Task: estimate the LDA result for SiGeTe2I2 (space group P-1) (remark: doubtful: it includes the strain energy of another functional's geometry).
Answer: mixing energy relative to SiTeI and GeTeI in the C2/m structure 1.365 meV atom⁻¹

Task: estimate the BEEF-vdW result for WIrRh2 (space group Cmcm).
Answer: volume 14.6 Å³ per atom

Task: estimate the r²SCAN result for indium niobate (InNbO4) (space group Pnc2) (-2.4% (001) biaxial strain).
Answer: E(ε) − E(0) 13.00 meV atom⁻¹ and average of the two in-plane principal stresses (tension taken as positive) -7.127 GPa

Task: estimate the PBEsol result for LiYPtSn (space group F-43m) (remark: doubtful).
Answer: me* 1.16 m_0

Q: What does r²SCAN give for Cd4HgS4Te (space group Imm2) (-2% biaxial strain in the (001) plane) (remark: without LO-TO splitting)?
A: The ω_max(Γ) is 283 cm-1.

Task: estimate the DD-PBE0 result for Na2CaGeCl6 (space group R3).
Answer: calculated minimum direct energy gap 6.290 eV

Q: What does HSE06 give for V5Si (space group R-3m)?
A: The K0 is 205 GPa.

Q: What does DD-RSH-CAM give for In2Al3GaAs4P2 (space group Cm)?
A: The calculated electronic band gap is 1.48 eV.

Q: What does HSE06 give for delafossite copper gallium oxide?
A: The calculated minimum direct energy gap is 3.793 eV.
Measurements on CuGaO2 (Pna21) find a band gap of 1.47 eV (powder, diffuse reflectance absorption edge).

Task: estimate the PBEsol result for CsSrCl3 (space group P4/mbm).
Answer: cell parameter a 7.757 angstrom, c-axis lattice parameter 5.696 angstrom, density 3.167 g/cm^3 and nearest-neighbor distance averaged over all atoms 2.969 angstrom

Q: What does PBEsol give for BaAu2O2 (space group I41/amd)?
A: The orientationally averaged effective hole mass (harmonic average) is 0.358 m_0, the modulus of rigidity (Hill average) is 9.87 GPa, the isotropic Young's modulus in the Voigt–Reuss–Hill (VRH) scheme is 28.27 GPa, the C11 is 89.91 GPa and the C12 is 35.26 GPa.

Task: estimate the PBEsol result for Sc2C3N6 (space group C2/m).
Answer: zero-frequency electronic refractive index (directional average) 2.429

Task: estimate the r²SCAN result for Mo3HfCN3 (space group P4mm) (fixed Ti3HfCN3 cell).
Answer: calculated electronic band gap 0.00 eV

Task: estimate the r²SCAN result for Ba2NiN2 (space group Fmmm).
Answer: magnetic moment per atom 0.00 Bohr magnetons per atom

Task: estimate the PBEsol result for SnGeC4 (space group P3m1).
Answer: wavenumber of the lowest-lying optical phonon at the Brillouin zone centre (negative if imaginary) -26.85 cm-1

Task: estimate the r²SCAN result for K4BaSnSe2Te2 (space group Pm).
Answer: me* 0.79 m_0

Task: estimate the r²SCAN result for CuAl2-type Ta2Ni (space group I4/mcm) (on the lattice of Ta2Si).
Answer: DOS within ~0.2 eV of EF 0.974 states/eV per atom

Task: estimate the SevenNet-l3i5 (machine-learned potential) result for WSi2 (space group Fddd) (remark: doubtful: it relaxed to a cell whose proportions differ from the given one's by over 8%).
Answer: volume 13.9 Å³ per atom
Experiment gives WSi2 (I4/mmm) a volume of 13.48 Å³/atom (diffraction).

Task: estimate the r²SCAN result for ScFe2In (space group Fm-3m).
Answer: magnetic moment per atom 1.17 Bohr magnetons per atom

Task: estimate the N12-SX result for Ba2Mg2Bi2O (space group P63/mmc).
Answer: calculated electronic band gap 1.11 eV

Q: What does r²SCAN give for TaCr2 (space group Fd-3m) (+2% uniaxial strain along [111], other dimensions held)?
A: The nearest-neighbor distance averaged over all atoms is 2.584 angstrom, the shortest center-to-vertex distance in the Ta coordination polyhedron is 2.860 angstrom and the first-shell Ta bond distance (max.) is 3.038 angstrom.

Task: estimate the PBEsol result for AuSbSe2 (space group R-3m).
Answer: volume 22.3 Å³ per atom

Q: What does PBEsol give for MoRh (space group P4/mmm)?
A: The volume is 14.3 Å³ per atom.

Task: estimate the optB88-vdW result for AlAsGeSe (space group P3m1).
Answer: volume 25.4 Å³ per atom